First-principles data

Bi₂O₂Se (I4/mmm, No. 139), using the r²SCAN-relaxed structure / B3LYP / calculated smallest valence-to-conduction band separation at the same k-point: 2.53 eV
wolframite NiWO₄ / r2SCAN+rVV10, with HSE06's ε∞ / static dielectric constant: 15; vs observed: static permittivity 13.3 (wolframite, ceramic, microwave frequency)
2-MnP4 (P-1) / vdW-DF3-opt2 / cell volume per atom: 15 Å³/atom; vs observed: volume 14.61 Å³/atom (diffraction)
beta-Ti₃Au (Pm-3n, No. 223) / rev-vdW-DF2 / cell volume per atom: 16 Å³/atom; vs observed: volume 16.54 Å³/atom (diffraction)
LiBaF3 (Pm-3m) / GGA-PBE / electronic contribution to the dielectric constant: 2.59
RbInS₂ (C2/c, No. 15) / r2SCANh / cell volume per atom: 30 Å³/atom; vs observed: volume 29.33 Å³/atom (diffraction)
Ca₄LaO(BO₃)₃ (Cm, No. 8) / revPBE / calculated energy band gap: 4.4 eV
rock salt KCl, using the r2SCAN-rVV10 relaxed structure / G0W0@r2SCAN / calculated energy band gap: 8.6 eV; vs observed: band gap 8.7 eV
skutterudite CoSb₃ / optB88-vdW / second-order elastic constant C33: 179 GPa / second-order elastic constant C44: 48.6 GPa / second-order elastic constant C66: 48.6 GPa
Heusler Ni₂NbGa (Fm-3m, No. 225) / DFT-LDA / formation enthalpy: -0.4 eV per atom
BaMn2P2 (I4/mmm) / BLYP (remark: in its own antiferromagnetic order) / net spin moment: 0.0 μB per atom
berthierite (FeSb2S4) (Pnma) / optB88-vdW / longitudinal velocity of sound: 4.22 km/s / transverse sound speed cT: 2.38 km/s / Debye temperature (ΘD): 286 K; vs observed: Debye temperature 247 K (orthorhombic berthierite, ceramic, calorimetric, heat capacity below 6 K)
corundum-type Ti₂O₃ / vdW-DF-cx / formation enthalpy: -3.1 eV per atom; vs observed: formation enthalpy -1520.9 kJ/mol (β, 298 K)
MnP-type IrSi / revPBE / cell volume per atom: 15 Å³/atom; vs observed: volume 13.99 Å³/atom (diffraction)
beta-UO₃ (P2₁, No. 4) / PET-OMATPES (a learned potential that was trained on r2SCAN), at its own relaxed structure and not DFT's (remark: in space group P2_1/m) / cell volume per atom: 15 Å³/atom; vs observed: UO3 (Pm-3m): volume 18.06 Å³/atom (diffraction)
CsGdCdSe3 (Cmcm) / vdW-DF3-opt2 / spin magnetic moment of Gd: 6.88 μB
hcp Y (P63/mmc) / r2SCAN0 / Debye temperature (ΘD): 287 K; vs observed: Debye temperature 219 K (hcp, 298 K, diffraction, X-ray Debye-Waller factors)
BiCuOSe (P4/nmm, No. 129) / HSE06, corrected for spin-orbit coupling / calculated energy band gap: 0.7 eV; vs observed: band gap 0.8 eV (ZrSiCuAs type, indirect)
Pb₂MnO₄ (P-42₁c, No. 114) / SCAN / calculated energy band gap: 2.0 eV
Nd₃Ni₁₃B₂ (P6/mmm, No. 191) / AM05 (remark: 4f moments left out) / net spin moment: 0.1 μB per atom; vs observed: Nd3Ni13B2 (phase not stated): saturation moment per atom 0.381 μB (4.2 K, at 9 T)
CsCdAuS₂ (Cmme, No. 67) / HSE / formation enthalpy: -0.8 eV per atom
alpha-Na₃SbS₄ / r2SCANh (remark: without LO-TO splitting) / top zone-centre optical mode: 400 cm^-1
Sr₂Bi₂O₅ (Pnma, No. 62) / rVV10 / formation enthalpy: -2.1 eV per atom
orthorhombic SnSe (Pnma, No. 62) / r2SCAN+rVV10 / cell volume per atom: 27 Å³/atom; vs observed: SnSe (Fm-3m): volume 27.27 Å³/atom (diffraction)